Computed values

With GGA-PBE, we obtain for CaNbAsO6 (space group P312) a formation energy from the elements of -2.27 eV per atom.
Calculations on Sc2ReO5 (space group P4/n, #85) (on the lattice of Y2ReO5) with GGA-PBEsol yield a reciprocal of the direction-averaged inverse hole effective mass of 2.291 m_e.
With LDA, we obtain for ZrSnSe4 (space group P-4m2) (at 3 GPa) an atomic volume of 23.1 A^3/atom.
Calculations on MgCdS2 (space group R-3m) (-0.8% uniaxial strain along [11-20]) with GLLB-SC yield a reciprocal of the direction-averaged inverse hole effective mass of 0.830 m_e.
Calculations on In4NP2Sb (space group P-4m2) (+2.25% shear strain between [001] and [100]) with GGA-PBEsol (remark: doubtful) yield a near-Fermi-level density of states (DOS, window half-width ≈ 0.2 eV) of 0.088 states/eV per atom.
With SevenNet-0+D3(BJ) (machine-learned potential), we obtain for CdInAlO4 (space group R3m, #160) a frequency of the lowest Γ-point optical mode (negative values denote imaginary frequencies) of 65.00 cm^-1.
Calculations on CoNiGe2 (space group Pmm2, #25) with GGA-PBE yield a net magnetization of 0.10 μB/atom.
Calculations on chalcopyrite ZnSiAs2 (space group I-42d) (-2% biaxial strain in the (001) plane) with GGA-PBEsol yield an out-of-plane strain normal to (001) of 1.940 %.
Calculations on ZrVN2 (space group P-3m1, #164) (-3% biaxial strain in the (0001) plane) with SevenNet-l3i5 (machine-learned potential) yield a ΔE vs. the undeformed cell of 27.94 meV/atom and a mean in-plane stress (negative in compression) of -14.58 GPa.
With GGA-PBEsol, we obtain for GeSiC2 (space group P6_3mc, #186) an atomic volume of 11.2 A^3/atom.
With r2SCAN+D3(BJ), we obtain for HfZr2S3Se3 (space group P3m1, #156) (-1.5% uniaxial strain along [11-20]) an average lateral strain of 0.279 %.
Calculations on Ga5N2P2As (space group I-4m2, #119) with MACE-MPA-0 (machine-learned potential) yield a formation energy from the elements of -0.23 eV per atom.
Calculations on Zr2SnHfO8 (space group I-42m, #121) with r²SCAN (remark: without LO-TO splitting) yield a highest Γ-point phonon frequency of 722 cm^-1.
Calculations on W2Mo2Se7Te (space group Pm, #6) (+1.5% biaxial strain in the (100) plane, other dimensions held) with HSE06@PBE yield a calculated VBM–CBM gap of 1.27 eV.
With SCAN, we obtain for ScLuAl2O6 (space group P2_1/c, #14) a formation energy from the elements of -3.44 eV per atom.
Calculations on Ru2GeSi (space group P4/mmm, #123) with GGA-PBE yield a near-Fermi-level density of states (DOS, window half-width ≈ 0.2 eV) of 0.171 states/eV per atom.
With r²SCAN, we obtain for CdIn2GeO6 (space group P-6m2, #187) a length of lattice vector a of 3.483 angstrom, a lattice parameter c of 12.41 angstrom, a crystal density of 6.500 g/cm³ and an avg. NN distance rNN of 1.985 angstrom.
When ZrO2 (P21/c) is measured, the volume is 11.70 Å³/atom (diffraction). With GGA-PBEsol, we obtain for baddeleyite (ZrO2) an atomic volume of 11.6 A^3/atom.
Calculations on a sheet of WMoS2Se2 (+0.8% biaxial strain in its plane) with r2SCAN+rVV10 (remark: doubtful) yield a conduction band minimum below the vacuum level of 3.95 eV.
Experimentally, TiO2 (phase not stated) has a longitudinal speed of sound of 9.26 km/s (298 K). Experimentally, TiO2 (rutile, P42/mnm) has a transverse speed of sound of 5.14 km/s (polycrystal, Hill average from single-crystal data) and a Debye temperature of 726 K. Experimentally, TiO2 (tetragonal) has a Poisson's ratio of 0.268 (polycrystal, 293 K). Calculations on pyrite TiO2 with vdW-DF-C09 yield an isotropic Poisson ratio (VRH) of 0.319, a vL (polycrystal) of 9.467 km/s, a polycrystalline shear wave velocity of 4.878 km/s and an elastic-constant Debye temperature TD of 767.4 K.
In the lab, unstrained SiC (4H, P63mc) shows a band gap of 3.27 eV. Calculations on 4H-SiC (+1% biaxial strain in the (0001) plane) with HSE06@PBE yield a calculated VBM–CBM gap of 3.17 eV.
With r²SCAN, we obtain for SnAu3 (space group I4/mmm) (remark: without LO-TO splitting) a highest Γ-point phonon frequency of 117 cm^-1.
Calculations on Mg3Cd4HgS8 (space group Pm) with PW91 yield an effective mass of electrons of 0.17 m_e.
Calculations on Hf4CN (space group P2/c) with SevenNet-0 (machine-learned potential) yield a B0 of 162 GPa.
With PET-OMat-S (machine-learned potential), we obtain for L10 CoPd a formation energy from the elements of 0.07 eV per atom.
Calculations on GaAl4BN6 (space group P3m1, #156) with PET-OMat-S (machine-learned potential) yield an elastic modulus C44 of 104.0 GPa, an isotropic Poisson ratio (VRH) of 0.338, an empirically predicted hardness HV of 10.94 GPa, a vL (polycrystal) of 8.907 km/s, a polycrystalline shear wave velocity of 4.402 km/s and an elastic-constant Debye temperature TD of 680.8 K.
Calculations on Cd3MnAs2I2 (space group P3m1, #156) (+2% uniaxial strain along [1-100], other dimensions held) with GGA-PBEsol yield a net magnetization of 0.62 μB/atom.
With GGA-PBEsol, we obtain for TiN (space group P6_3/mmc, #194) (-1% uniaxial strain along [11-20]) a near-Fermi-level density of states (DOS, window half-width ≈ 0.2 eV) of 0.573 states/eV per atom, a ΔE vs. the undeformed cell of 1.480 meV/atom and a uniaxial stress (tension positive) of -4.632 GPa.
With GGA-PBEsol, we obtain for YAl5N6 (space group P2/m, #10) a mean Al-site bond distance (CN = 6) of 2.085 angstrom.
Calculations on Ge3Si5 (space group Cm, #8) with GGA-PBEsol yield a length of lattice vector a of 12.93 angstrom, a lattice constant b of 3.905 angstrom, a lattice parameter c of 6.748 angstrom, a crystal density of 3.547 g/cm³, an avg. NN distance rNN of 2.372 angstrom and a conventional unit cell angle β of 100.1 degrees.
Calculations on a sheet of NbMoS3Se (-1% biaxial strain in its plane) with GFN1-xTB (tight binding) yield a near-Fermi-level density of states (DOS, window half-width ≈ 0.2 eV) of 0.788 states/eV per atom, a ΔE vs. the undeformed cell of 1.126 meV/atom and a mean normal membrane stress (tension positive) of -0.861 N/m.
Calculations on La2NiAlO6 (space group C2/m, #12) with optB88-vdW (remark: doubtful: the gap is so narrow that the bands may be inverted) yield an effective mass of electrons of 1.41 m_e.